Compound & Space group & Theory & Remark & Formation energy per atom [eV/atom] & expt. \\
\hline
Rb$_{3}$Ti$_{3}$O(PO$_{4}$)$_{3}$(P$_{2}$O$_{7}$) & Pca2$_{1}$ & DFT-PBEsol & - & -2.62 & - \\
KTP-type RTP & - & LAK & - & -2.88 & - \\
chalcopyrite CdGeAs2 & I-42d & vdW-DF-cx & - & -0.04 & formation enthalpy = -64.8 kJ/mol \\
zabuyelite (dilithium carbonate) & C2/c & DFT-r2SCAN & - & -2.02 & formation enthalpy = -1200 kJ/mol (thermochemical compilation) \\
wolframite-type magnesium wolframate & P2/c & PET-OMATPES (a learned potential that was trained on r2SCAN), at its own relaxed structure and not DFT's & - & -2.61 & formation enthalpy = -1516 kJ/mol (298 K) \\
chalcopyrite silver indium ditelluride & - & vdW-DF3-opt2 & - & -0.20 & formation enthalpy = -115 kJ/mol, or -0.298 eV per atom (at 298 K, by electromotive force measurements) \\
CsInCl$_{3}$ & I4/m & MS2 & - & -1.56 & - \\
geikielite (magnesium titanium trioxide) & - & optB86b-vdW & - & -3.16 & formation enthalpy = -1572.6 kJ/mol (trigonal, 298 K) \\
D019 Mg$_{0.75}$Cd$_{0.25}$ & - & vdW-DF2 & - & -0.05 & formation enthalpy = -22.6 kJ/mol for Mg3Cd (DO19) \\
Sn4As3 & R-3m & rev-vdW-DF2 & - & -0.10 & - \\
hexagonal germanium(IV) oxide & - & r2SCAN+rVV10 & - & -1.80 & formation enthalpy = -551 kJ/mol, or -1.904 eV/atom (hexagonal, 298 K) \\
NaCl-type lanthanum monotelluride & - & BEEF-vdW & - & -1.57 & formation enthalpy = -279.2 kJ/mol (298 K, Knudsen effusion mass spectrometry) \\
Ba$_{2}$GdInTe$_{5}$ & Cmc2$_{1}$ & DFT (LDA) & - & -1.33 & - \\
inverse spinel cupric ferrite & Imma & DFT-PBEsol & - & -1.07 & CuFe2O4 (phase not stated): formation enthalpy = -1.4332 eV/atom (298 K) \\
CsYZnSe$_{3}$ & Cmcm & revPBE & - & -1.40 & - \\
Cs$_{2}$HgSn$_{3}$Se$_{8}$ & P2$_{1}$2$_{1}$2$_{1}$ & B3LYP & it relaxed far from the starting structure & -0.69 & - \\
6H-B Ba$_{3}$NiSb$_{2}$O$_{9}$ & - & r2SCAN, corrected for spin-orbit coupling & - & -2.25 & - \\
rock-salt VN & Fm-3m & DFT-r2SCAN & - & -1.22 & formation enthalpy = -217.3 kJ/mol (B1) \\
α-yttrium trialuminide & - & r2SCAN+D4 & - & -0.47 & formation enthalpy = -185.6 kJ/mol (Calvet calorimetry) \\
bixbyite diindium trioxide & Ia$\bar{3}$ & B3LYP & - & -1.68 & formation enthalpy = -923 kJ/mol \\
spinel CuRh$_{2}$S$_{4}$ & - & DFT-HSE06 & - & -0.61 & - \\
cubic perovskite barium metastannate & - & revPBE+D3 & - & -2.23 & - \\
Sr(OH)2 & Pnma & vdW-DF2 & - & -1.99 & formation enthalpy = -959 kJ/mol (298 K) \\
gallium monoarsenide & - & SCAN & - & -0.38 & formation enthalpy = -17 kcal/mol (298 K) \\